DFT results

optB88-vdW gives chromium monoarsenide in Pnma a stiffness matrix element C33 of 149 GPa, a stiffness matrix element C44 of 50.2 GPa and a stiffness matrix element C66 of 107 GPa.

HSE06 predicts that lithium metagermanate in Cmc2_1 has a stiffness matrix element C33 of 138 GPa, a stiffness matrix element C44 of 57.2 GPa and a stiffness matrix element C66 of 38.6 GPa.

PBE predicts that CaSnO3 in Pnma has a stiffness matrix element C33 of 233 GPa, a stiffness matrix element C44 of 69.2 GPa and a stiffness matrix element C66 of 86.1 GPa.

In experiments on LuNi2B2C (I4/mmm), the C33 is 306.8 GPa (77 K, ultrasonic phase method), the C44 is 59.7 GPa (77 K, ultrasonic phase method) and the C66 is 157.1 GPa (77 K, ultrasonic phase method). BLYP predicts that lutetium nickel borocarbide in I4/mmm has a stiffness matrix element C33 of 282 GPa, a stiffness matrix element C44 of 50.5 GPa and a stiffness matrix element C66 of 117 GPa.